C2Ge2Hf5Sn in R3m, #160 by r²SCAN+SOC => volume per atom 20.4 Å³/atom
BaMnN3 in Cmcm by SevenNet-l3i5 (machine-learned potential) (remark: without LO-TO splitting) => maximum zone-center phonon frequency (no LO-TO splitting) 1397 cm-1
HRbS in P2_1/m, #11, under biaxial strain of +1.5% in the (010) plane, other dimensions fixed by DFT-r2SCAN => ε(0) 6.1
LiHgI3 in C2/m by HSE06+D3(BJ) => lowest optical phonon frequency at Γ (imaginary shown as negative) 19.40 cm-1
CuLuO2 in P6_3/mmc, #194, -1% biaxial strain parallel to (10-10) by DD-RSH-CAM => computed minimum direct energy gap 5.206 eV
S2Si in Pna2_1, #33, +0.75% biaxial strain parallel to (001) by PET-OMAD-S (machine-learned potential) => E_strain 0.479 meV atom⁻¹, ⟨σ∥⟩ (tension positive) 0.468 GPa
Hf2NbSe2Te4 in P3m1, #156, uniaxial strain ∥ [11-20]: +1% by HSE06+D3(BJ) => near-Fermi-level density of states (DOS, window half-width ≈ 0.2 eV) 0.331 states/eV per atom, E_strain 0.654 meV atom⁻¹, uniaxial stress σ (positive in tension) 0.864 GPa
AlO3Y in P2_1/m, #11 by DFT-HSE06 => volume per atom 13.3 Å³/atom; vs measured: AlO3Y (P63/mmc): volume = 12.34 Å³/atom (diffraction)